{"formula": "Sc3AsSe6", "sg": "Cm", "xc": "r²SCAN+rVV10", "volume per atom [Å³/atom]": 24.5}
{"formula": "n = 2 Ruddlesden–Popper Sr3Ti2O7", "experimental value": "volume 12.92 Å³/atom (diffraction)", "xc": "r²SCANh", "volume per atom [Å³/atom]": 12.8}
{"formula": "Y2PtP2S", "sg": "Pm", "xc": "r²SCAN+rVV10", "volume per atom [Å³/atom]": 19.5}
{"formula": "cobalt palladium phosphide (Co2Pd4P)", "sg": "No. 123", "xc": "r2SCAN", "volume per atom [Å³/atom]": 14.2}
{"formula": "lithium manganese fluoride (Li2MnF3)", "sg": "No. 123", "xc": "HSE06", "volume per atom [Å³/atom]": 11.7}
{"formula": "copper scandium oxide (Cu5ScO4)", "sg": "No. 7", "xc": "r2SCAN", "volume per atom [Å³/atom]": 11.5}
{"formula": "CuIn2WO4", "sg": "P-1", "xc": "r2SCAN", "volume per atom [Å³/atom]": 13.7}
{"formula": "intermetallic TaCrRu2", "sg": "No. 225", "xc": "r2SCAN", "volume per atom [Å³/atom]": 14.7}
{"formula": "C1 Cr6 Ga3 N2", "sg": "No. 63", "xc": "r2SCAN", "volume per atom [Å³/atom]": 11.6}
{"formula": "intermetallic NbFe2Au7", "sg": "No. 123", "xc": "r2SCAN", "volume per atom [Å³/atom]": 16.7}
{"formula": "molybdenum silicide (MoSi3)", "sg": "No. 70", "xc": "r2SCAN", "volume per atom [Å³/atom]": 14.6}
{"formula": "Cu3Zn2O5", "sg": "P2/m", "xc": "r2SCAN", "volume per atom [Å³/atom]": 11.2}